First-principles data

We ran GGA-PBEsol on half-Heusler PdScSb and found that its bulk modulus B$_{0}$ is 112 GPa.
When orthorhombic intermetallic WTa (Cmmm) is calculated with r²SCAN, the bulk modulus B$_{0}$ is 262 GPa.
When SnSi3 (P3m1) (on the lattice of GeSi3) is calculated with LDA, the bulk modulus B$_{0}$ is 125 GPa.
When WMo3N4 (P-6m2) is calculated with PET-OMat-S (machine-learned potential), the bulk modulus B$_{0}$ is 361 GPa.
We ran MACE-MPA-0 (machine-learned potential) on monoclinic ordered NiGe$_{0.4}$Si$_{0.6}$ (C2/m) and found that its bulk modulus B$_{0}$ is 134 GPa.
When hexagonal gallium antimonide (GaSb) (P6$_{3}$/mmc) is calculated with GGA-PBEsol (remark: doubtful: differences from other cells or methods may come from unequal k-meshes, smearings or other settings), the bulk modulus B$_{0}$ is 63 GPa. Experiment gives GaSb (zincblende, F-43m) a bulk modulus of 56 GPa.
We ran PET-OMat-S (machine-learned potential) on tetragonal Ba$_{2}$AlTaSe$_{6}$ (barium aluminum tantalum selenide) (P4/mmm) and found that its bulk modulus B$_{0}$ is 57 GPa.
When ZrSiC2 (P63mc) is calculated with PET-OMAD-S (machine-learned potential), the bulk modulus B$_{0}$ is 161 GPa.
When GeSSe (C2/m) is calculated with rev-vdW-DF2, the bulk modulus B$_{0}$ is 37 GPa.
We ran PBE+D3(BJ) on monoclinic indium monotelluride (InTe) (C2/m) and found that its bulk modulus B$_{0}$ is 31 GPa. As measured, InTe (I4/mcm) has a bulk modulus of 28.7 GPa (high-pressure diffraction).
When hexagonal Zr$_{2}$TaC (zirconium tantalum carbide) (P6$_{3}$/mmc) is calculated with SevenNet-0 (machine-learned potential), the bulk modulus B$_{0}$ is 152 GPa.
When tetragonal LuScAl$_{2}$O$_{6}$ (lutetium scandium aluminum oxide) (P4/mmm) is calculated with SevenNet-0 (machine-learned potential), the bulk modulus B$_{0}$ is 220 GPa.